Crystal, Space group, System, Functional, Bulk modulus B_0 [GPa], measured
AgAlGeSeS3, P1, -, DFT (PBEsol), 39, -
zinc-blende Si0.5Ge0.5, "F-43m, No. 216", under an applied pressure of 1.5 GPa, PET-OMAD-S (machine-learned potential), 83, -
AuCuHfZn, "F-43m, No. 216", -, WC, 165, -
In4AlSbP4, Imm2, -, PET-OMAD-S (machine-learned potential), 62, -
ordered Cs0.75K0.25Au, "Pm-3m, No. 221", -, PET-MAD-S 1.6 (machine-learned potential), 11, -
rhombohedral beta-CCuNS, -, -, DFT (PBEsol), 56, -
ordered GaP0.8As0.2, "I-4m2, No. 119", -, GFN1-xTB (tight binding), 67, -
GeMg2O4, "Imma, No. 74", -, DFT (PBEsol), 154, GeMg2O4 (Pnma): bulk modulus 120 GPa (Brillouin spectroscopy)
BaSrCl4, R-3m, -, vdW-DF3-opt1, 37, -
Hg3S2Te, "R3m, No. 160", -, Stillinger-Weber (force field), 56, -
I6K2TlY, "R3, No. 146", -, PET-OMAD-S (machine-learned potential), 11, -
AgNiPt8, "P2/m, No. 10", -, EAM (force field), 254, -